{"compound": "InSb2Se4Br", "space_group": "C2/m, no. 12", "method": "revPBE", "remark": "it relaxed far from the starting structure", "calculated smallest direct gap [eV]": 1.29, "experiment": "band gap = 1.35 eV (UV-vis diffuse reflectance)"}
{"compound": "Ba2InSbSe5", "space_group": "Cmc21", "method": "HSEsol", "calculated smallest direct gap [eV]": 2.02}
{"compound": "Ga4SnSe7", "space_group": "Pc, no. 7", "system": "at the r2SCAN+rVV10 geometry", "method": "G₀W₀@HSE06", "calculated smallest direct gap [eV]": 3.26, "experiment": "band gap = 2.55 eV (monoclinic, single crystal)"}
{"compound": "Rb5Li6B11O22", "space_group": "C2, no. 5", "method": "r²SCAN+D3", "calculated smallest direct gap [eV]": 5.21}
{"compound": "pyrochlore Y2Ti2O7", "space_group": "Fd-3m, no. 227", "system": "based on the r2SCAN crystal structure", "method": "LC-ωPBE", "calculated smallest direct gap [eV]": 9.77}
{"compound": "Zn3In2S6", "space_group": "P3m1, no. 156", "method": "r²SCAN0", "calculated smallest direct gap [eV]": 1.63, "experiment": "band gap = 2.8 eV (optical absorption)"}
{"compound": "rock-salt MnO", "method": "vdW-DF3-opt2", "calculated smallest direct gap [eV]": 1.22}
{"compound": "rock-salt RbF", "space_group": "Fm-3m", "system": "on the r2SCAN structure", "method": "mBJ", "calculated smallest direct gap [eV]": 9.38, "experiment": "band gap = 10.3 eV"}
{"compound": "Ag2Nb(S2)(P2S6)", "space_group": "Pnma, no. 62", "method": "HSEsol", "calculated smallest direct gap [eV]": 2.62}
{"compound": "SnNb2O6", "space_group": "C2/c, no. 15", "system": "based on the r2SCAN crystal structure", "method": "B3LYP", "calculated smallest direct gap [eV]": 3.13}
{"compound": "KCu4AsS4", "space_group": "P2_1, no. 4", "system": "based on the r2SCAN crystal structure", "method": "DD-r²SCANH with spin-orbit coupling", "calculated smallest direct gap [eV]": 2.28}
{"compound": "Cs2HgSn3S8", "space_group": "P2_12_12_1, no. 19", "system": "at the r2SCAN+rVV10 geometry", "method": "DD-r²SCANH with spin-orbit coupling", "calculated smallest direct gap [eV]": 3.26, "experiment": "band gap = 2.72 eV (orthorhombic)"}
{"compound": "AgCd2GaS4", "space_group": "Pmn2_1, no. 31", "method": "B3LYP", "calculated smallest direct gap [eV]": 2.32, "experiment": "optical gap = 2.15 eV (orthorhombic, 300 K)"}
{"compound": "InI", "space_group": "Cmcm, no. 63", "system": "at the r2SCAN+rVV10 geometry", "method": "DD-RSH-CAM with spin-orbit coupling", "calculated smallest direct gap [eV]": 1.59}
{"compound": "Pb2VO2(SeO3)2Cl", "space_group": "P21", "method": "r²SCAN+D3", "calculated smallest direct gap [eV]": 1.62}
{"compound": "Ba3ZnSb2O9", "space_group": "P63/mmc", "method": "B3LYP", "calculated smallest direct gap [eV]": 4.10}
{"compound": "orthoferrite YbFeO3", "method": "DFT-HSE06", "calculated smallest direct gap [eV]": 3.66, "experiment": "optical gap = 2.1 eV (orthorhombic)"}
{"compound": "DyNiSb", "space_group": "F-43m", "method": "HSE06, corrected for spin-orbit coupling", "remark": "4f levels left out", "calculated smallest direct gap [eV]": 1.46}
{"compound": "FePS3", "space_group": "C2/m, no. 12", "system": "at the r2SCAN+rVV10 geometry", "method": "PBE0", "calculated smallest direct gap [eV]": 3.45}
{"compound": "BaHgS2", "space_group": "Pmc2_1, no. 26", "system": "at the r2SCAN+rVV10 geometry", "method": "DD-r²SCANH with spin-orbit coupling", "calculated smallest direct gap [eV]": 2.35}
{"compound": "wurtz-kesterite Li2ZnSnSe4", "system": "based on the r2SCAN crystal structure", "method": "r²SCANh", "calculated smallest direct gap [eV]": 2.62, "experiment": "band gap = 2.0 eV (monoclinic)"}
{"compound": "GdScS3", "space_group": "Pnma, no. 62", "system": "based on the r2SCAN crystal structure", "method": "CAM-B3LYP", "calculated smallest direct gap [eV]": 5.68, "experiment": "band gap = 2.1 eV (optical band gap)"}
{"compound": "beryl (Be3Al2Si6O18)", "method": "DFT-PBEsol", "calculated smallest direct gap [eV]": 5.47, "experiment": "band gap = 8.9 eV (single crystal, 300 K, estimate from VUV reflection and luminescence excitation spectra)"}
{"compound": "defect chalcopyrite CdGa2S4", "method": "BLYP", "calculated smallest direct gap [eV]": 1.76, "experiment": "smallest direct gap = 3.44 eV (optical absorption)"}
{"compound": "CeWO4Cl", "space_group": "Pc", "system": "on the r2SCAN+U structure", "method": "B3LYP", "calculated smallest direct gap [eV]": 3.02}
{"compound": "wurtzite CdS", "system": "at the r2SCAN+rVV10 geometry", "method": "mTASK", "calculated smallest direct gap [eV]": 3.16, "experiment": "band gap = 2.5 eV"}
{"compound": "vacancy-ordered double perovskite Cs2TeI6", "system": "at the r2SCAN+rVV10 geometry", "method": "G₀W₀@r²SCAN", "calculated smallest direct gap [eV]": 2.80}
{"compound": "skutterudite CoSb3", "method": "HSEsol", "calculated smallest direct gap [eV]": 0.85, "experiment": "band gap = 0.23 eV (skutterudite)"}
{"compound": "Pb5Ge3O11", "space_group": "P3", "method": "BEEF-vdW", "calculated smallest direct gap [eV]": 2.65, "experiment": "band gap = 3.2 eV (single crystal, approximate)"}
{"compound": "rock-salt EuTe", "space_group": "Fm-3m", "method": "DFT-HSE06", "calculated smallest direct gap [eV]": 1.87}
{"compound": "TiOBr", "space_group": "Pmmn, no. 59", "method": "r²SCANh", "calculated smallest direct gap [eV]": 1.65, "experiment": "band gap = 1.65 eV"}
{"compound": "Ba2YGaTe5", "space_group": "Cmc2_1, no. 36", "method": "HSE06, corrected for spin-orbit coupling", "calculated smallest direct gap [eV]": 0.88, "experiment": "band gap = 1.08 eV (powder, diffuse reflectance)"}